Calculated properties

Within r2SCAN, hexagonal Be₃AlN₃ (P6₃/mmc) is found to have a volume per atom of 7.2 Å3/atom.
AuGaSiF6 (P21/c) was studied in r2SCAN, where its volume per atom equals 16.1 Å3/atom.
BiTeS4 (P1) was studied in r²SCAN+rVV10, where its volume per atom equals 27.6 Å3/atom.
Within r2SCAN, tetragonal NbV₅Au₂ (P4̄m2) is found to have a volume per atom of 15.2 Å3/atom.
Measurements on InSb (F-43m) find a volume of 33.98 Å³/atom (diffraction). Within r²SCAN+rVV10, cubic InSb (Pa3̄) is found to have a volume per atom of 31.5 Å3/atom.
Within r2SCAN, monoclinic Ba₃RhSe₅ (P2₁/m) is found to have a volume per atom of 31.3 Å3/atom.
Measurements on BaSi2 (Pnma) find a volume of 29.03 Å³/atom (diffraction). orthorhombic BaSi2 (Pnma) was studied in r2SCAN, where its volume per atom equals 29.5 Å3/atom.
Within r2SCAN, BiGaO3 (Pc) is found to have a volume per atom of 13.1 Å3/atom.